Calculated properties

## CuAl2-type dimolybdenum boride, +1% uniaxial strain along [001], other dimensions held
DFT (r2SCAN) results
mean nearest-neighbour (NN) spacing: 2.383 Å
shortest center-to-vertex distance in the B coordination polyhedron: 2.383 Å
distance from boron to the furthest atom in its first coordination sphere: 2.402 Å

## CoPt5Zn4 (No. 123), -0.5% biaxial strain in the (001) plane
hybrid DFT (HSE06) results
density of electronic states g(E) within roughly 0.2 eV on either side of the Fermi level: 0.221 states/eV per atom
spin polarization near the Fermi level: -5.49 %
maximum local spin moment: 2.457 μ_B

## BaCa4Te3Se2 (Cm), +1.2% biaxial strain in the (010) plane
hybrid DFT (HSE06) results
remark: doubtful
electron effective mass m*: 0.38 m0

## LiHf2Cl6 (No. 162), at 2 GPa
revTPSS results
density of electronic states g(E) within roughly 0.2 eV on either side of the Fermi level: 0.755 states/eV per atom

## TiMn2Cd (P4/mmm)
MACE-MPA-0 (machine-learned potential) results
lowest q = 0 optical phonon frequency ν_opt (minus sign if imaginary): 100.7 cm^-1

## Eu2STe (No. 26)
DFT (PBEsol) results
mean atomic volume: 30.4 Å3/atom

## CaLa2HfO6 (No. 148)
MS2 results
mean atomic volume: 14.5 Å3/atom

## BeCu2PbS4 (No. 121)
DFT (PBEsol) results
density of electronic states g(E) within roughly 0.2 eV on either side of the Fermi level: 0.358 states/eV per atom

## Pb2Cd2SnSe5 (No. 12)
hybrid DFT (HSE06) results
mean bond length between the Sn site and its 4 nearest neighbours: 2.979 Å

## L12 TiPt3 (No. 221), -0.5% uniaxial strain along [001]
PET-OMAD-S (machine-learned potential) results
mean atomic volume: 14.8 Å3/atom
measured: unstrained TiPt3 (Pm-3m): volume 14.80 Å³/atom (diffraction)

## AlAsO4 (C2221), -1% biaxial strain in the (001) plane
hybrid DFT (HSE06) results
calculated band gap: 6.22 eV

## Ca3WO6 (P21/c), +2.4% uniaxial strain along [100]
hybrid DFT (HSE06) results
calculated band gap: 4.60 eV
measured: unstrained Ca3WO6 (P21/c): band gap 3.6 eV (powder, diffuse reflectance)

## C7H4Cl2O (No. 4), +3% biaxial strain in the (001) plane
rVV10 results
hole conductivity effective mass (directional harmonic mean): 2.909 m0
strain energy per atom: 1.222 meV per atom
direction-averaged in-plane stress σip (positive for tension): 0.477 GPa

## In7GaSb5As3 (No. 156)
PET-OMat-S+D3(BJ) (machine-learned potential) results
mean atomic volume: 31.9 Å3/atom

## MnWCr4 (No. 51)
PET-OMat-S (machine-learned potential) results
GH: 82.39 GPa
Young's modulus (Voigt–Reuss–Hill average): 217.4 GPa
Voigt-Reuss-Hill Poisson ratio ν_VRH: 0.320
vL (polycrystal): 5.650 km/s
transverse acoustic velocity vT in polycrystalline form: 2.909 km/s
Debye temperature ΘD from the average sound velocity: 415.7 K

## CsRbLa2O4 (No. 187), -2% uniaxial strain along [1-100]
DFT (r2SCAN) results
median optical excitation energy: 9.025 eV
strain energy per atom: 3.419 meV per atom
uniaxial tensile stress (negative in compression): -2.568 GPa